1. 2H-MoTe2, +1% uniaxial strain along [11-20]: rev-vdW-DF2 min. optical phonon freq. at Γ (imag. as negative) 24.61 cm^-1
2. ScTiCo4 [F-43m], on the lattice of ScHfCo4: PBEsol+SOC magnetic moment 0.43 Bohr magnetons per atom
3. Y2Rh2PbSi [Imma]: DFT-LDA (remark: doubtful: it includes the strain energy of another functional's geometry) ΔH_mix relative to YRhSi (P4/nmm) and YRhPb (P4/nmm) 62.23 meV per atom
4. Pb4S3Te [Cmmm]: MACE-MPA-0 (machine-learned potential) average volume per atom 29.3 Å³ per atom
5. InSe [C2/m], -1.5% uniaxial strain along [001]: vdW-DF2 (remark: without LO-TO splitting) highest Γ-point phonon frequency 189 cm^-1 [observed: unstrained InSe (gamma (layered), R3m): highest zone-centre phonon = 227 cm⁻¹ (Raman)]
6. Sn2O3 [C2/m], +2% biaxial strain in the (001) plane, other dimensions held: rVV10 min. optical phonon freq. at Γ (imag. as negative) 55.37 cm^-1
7. orthorhombic SiS2 [Ibam], -1% uniaxial strain along [100]: HSE06+D3 (remark: doubtful: the k-points may have missed a band edge, or a crossing of bands) calculated VBM–CBM gap 4.03 eV
8. InB4P5 [Imm2]: DFT (PBEsol) (remark: without LO-TO splitting) highest Γ-point phonon frequency 763 cm^-1